Within DFT (PBE), ordered Mg0.25Zn0.75O (#156) (-3% [0001] uniaxial strain, lateral dimensions fixed) (remark: doubtful) is found to have a static dielectric constant ε_0 of 8.7.
ordered CuIn0.25Ga0.75O2 (#164) (ε_biax = -3% in the (0001) plane) was studied in SevenNet-l3i5 (machine-learned potential), where its E_strained − E_unstrained equals 15.99 meV per atom and its mean in-plane stress (negative in compression) equals -7.412 GPa.
In4Se3S (P3m1) was studied in GW (G₀W₀@PBE), where its calculated energy gap equals 0.91 eV.
Measurements on unstrained CuBr (F-43m) find a density of 5 g/cm³. Measurements on unstrained CuBr (zinc blende, F-43m) find a = 5.69 Å (300 K, X-ray diffraction). Within DFT (PBE), zinc-blende CuBr (ε_biax = -1% in the (111) plane) is found to have a lattice constant a of 5.700 Å, a mass per unit volume of 5.146 g/cm^3, a mean nearest-neighbor separation of 2.464 Å, a min. Cu–1NN distance of 2.464 Å and a distance from copper to the furthest atom in its first coordination sphere of 2.470 Å.
PbGe2C (#156) was studied in vdW-DF, where its V/N equals 22.8 Å^3/atom.
Within PET-MAD-S 1.6 (machine-learned potential), GaAl2SbAs2 (#156) is found to have a c44 of 32.04 GPa, a ν (Hill average) of 0.255, a hardness (Vickers, empirical estimate) of 5.285 GPa, a polycrystalline longitudinal sound velocity of 4.933 km s⁻¹, a S-wave velocity of the polycrystalline material of 2.828 km s⁻¹ and a Debye characteristic temperature from elastic data of 319.9 K.
Experiment gives KHS (R-3m) a formation enthalpy of -265.1 kJ/mol (298 K). Within SevenNet-0 (machine-learned potential), KHS (P21/m) is found to have a formation energy of -0.82 eV/atom.
Within GFN1-xTB (tight binding), ordered In0.5Al0.25Ga0.25N (#156) (ε_[11-20] = +0.8%, uniaxial) is found to have a V/N of 15.0 Å^3/atom.
Within revPBE, a sheet of GeSb2SeTe3 (+1.5% biaxial strain in its plane) (remark: doubtful) is found to have a CBM depth below vacuum of 4.96 eV.
Within PBE+rVV10L, AuLiTe4 (#13) (in the AuAgTe4 lattice) (remark: doubtful: the gap is so narrow that the bands may be crossed or inverted) is found to have a calculated E_g (direct) of 0.502 eV.
ordered CdS0.25Se0.5Te0.25 (#25) (ε_[010] = +2%, uniaxial) was studied in HSE06 hybrid DFT, where its calculated E_g (direct) equals 1.137 eV.
Within DFT (PBE), ordered Cd0.5Hg0.5Te (#115) is found to have a V/N of 36.3 Å^3/atom.
CoSe (#194) was studied in DFT (PBEsol), where its electronic density of states near the Fermi level (within about 0.2 eV) equals 0.921 states/eV per atom and its mean Fermi velocity ⟨v_F⟩ equals 3.425 10⁵ m/s.
wurtzite GaN (#186) ((0001)-plane biaxial strain: +2%, cell clamped out of plane) was studied in PET-MAD-S 1.6 (machine-learned potential), where its minimum optical phonon frequency ω_min at the Γ point (imaginary modes negative) equals 143.2 1/cm.
Within DFT-LDA, a sheet of TiSSe (in the HfSSe lattice) (remark: doubtful) is found to have an ionization energy of 5.86 eV.
Experimentally, Pd (Fm-3m) at ambient pressure has a volume of 14.71 Å³/atom (diffraction). Within DFT (PBE), face-centered cubic Pd (under 1.5 GPa) is found to have a V/N of 15.3 Å^3/atom.
HfSi3C2Ge2 (#156) (under 12 GPa) was studied in DFT (PBEsol), where its electronic density of states near the Fermi level (within about 0.2 eV) equals 0.416 states/eV per atom.
RuIrSi4 (#123) (ε_biax = -1% in the (110) plane) was studied in PET-OMat-S (machine-learned potential) (remark: doubtful: it relaxed to a cell whose proportions differ from the given one's by over 8%), where its E_strained − E_unstrained equals 1.368 meV per atom and its mean in-plane stress (negative in compression) equals -1.401 GPa.
Zn2NiO3 (#164) (ε_biax = -3% in the (0001) plane) was studied in DFT (PBE), where its largest local spin magnetic moment μ_spin equals 1.528 Bohr magnetons, its E_strained − E_unstrained equals 16.46 meV per atom and its mean in-plane stress (negative in compression) equals -9.129 GPa.
Ni5Li4Ga (#83) was studied in DFT (PBE) (remark: doubtful), where its electronic density of states near the Fermi level (within about 0.2 eV) equals 0.503 states/eV per atom.
CdSnO3 (#155) was studied in DFT (PBEsol), where its minimum optical phonon frequency ω_min at the Γ point (imaginary modes negative) equals 80.08 1/cm.
A sheet of ordered AlSe0.5S0.5 was studied in r2SCAN meta-GGA, where its CBM depth below vacuum equals 3.84 eV.
Zr3Si3N8 (R3) was studied in MACE-MPA-0+D3(BJ) (machine-learned potential), where its V/N equals 11.6 Å^3/atom.
Within SevenNet-l3i5 (machine-learned potential), Fe4Co3 (R3) (at 10 GPa) is found to have a V/N of 10.7 Å^3/atom.